hcp Pd (No. 194)
functional: SevenNet-l3i5 (machine-learned potential)
elastic constant C44: 39.32 GPa
Poisson's ratio (Hill average): 0.364
longitudinal speed of sound in a polycrystal: 4.484 km/s
transverse speed of sound in a polycrystal: 2.076 km/s
elastic Debye temperature: 279.2 K
lab value: Pd (Fm-3m): Debye temperature = 274 K (low-temperature value); Pd (fcc, Fm-3m): Poisson's ratio = 0.39 (298 K, annealed), longitudinal speed of sound = 4540 m/s (293 K), transverse speed of sound = 1900 m/s, or 1.9 km/s

tetragonal AlGa2PAs2 (No. 119), -1.2% biaxial strain in the (100) plane
functional: r2SCAN+D3(BJ)
electron effective mass: 0.37 electron masses

tetragonal Na3LaBa2O6 (No. 123)
functional: PBEsol
density: 4.495 g/cm³
mean distance to the nearest neighbour: 2.302 Å
lattice constant a: 4.030 Å
lattice constant c: 13.16 Å
mean distance from the Na site to its first shell of neighbours: 2.132 Å

rhombohedral Ru2TiLaO6 (No. 146)
functional: PBE
volume: 12.0 Å³ per atom

SnSiS4 (P-4m2)
functional: SevenNet-l3i5+D3(BJ) (machine-learned potential)
elastic constant C44: 5.52 GPa
Poisson's ratio (Hill average): 0.292

trigonal Cd6SSe2Te3 (No. 156)
functional: PET-OMat-S (machine-learned potential)
volume: 32.4 Å³ per atom

rhombohedral AlGa2In2As5 (No. 160), R3m order with 14% unlike pairs
functional: PBEsol
volume: 24.9 Å³ per atom

rhombohedral TiPbLa2O6 (No. 148)
functional: PBE
formation energy: -2.76 eV per atom

β-Si3N4 (P63/m), started as P63/m
functional: PBE
lowest optical phonon at the zone centre (negative if imaginary): 176.8 cm⁻¹
mean electronic relative permittivity: 4.267
long-wavelength refractive index (mean over directions): 2.066
birefringence (extraordinary less ordinary index): 0.020
lab value: electronic permittivity = 4, refractive index = 2.05 (β, at 589 nm, least principal value, depends strongly on additives or impurities)

rhombohedral FeScSr3O6 (No. 167)
functional: PBE+U
theoretical gap between filled and empty bands at the mesh's k-points, which can be wider than the band gap (0 if under 0.1 eV): 2.55 eV

Janus SnSSe (No. 156)
functional: HSE06@PBE
theoretical smallest direct gap: 1.985 eV

trigonal EuSiCO (No. 156)
functional: SevenNet-l3i5 (machine-learned potential)
remark: without LO-TO splitting
highest zone-center phonon: 1000 cm⁻¹

orthorhombic CO2 (No. 46), +2% biaxial strain in the (010) plane
functional: HSE06@PBE
theoretical band gap: 9.23 eV

tetragonal Mn2NdSi2 (No. 139), +2.25% uniaxial strain along [110], other dimensions held
functional: PBEsol
magnetic moment: 1.33 μB per atom
lab value: unstrained Mn2NdSi2 (ThCr2Si2 type, I4/mmm): saturation moment per atom = 1.03 μB (powder, 4.2 K, at 20 kOe, Faraday method)

orthorhombic PtFeGd (No. 74)
functional: PBE
volume: 17.9 Å³ per atom

triclinic TaYBr7Cl (No. 1), -1.2% biaxial strain in the (100) plane
functional: LDA
energy relative to the unstrained cell: -1.028 meV/atom
mean in-plane stress, positive in tension: 0.213 GPa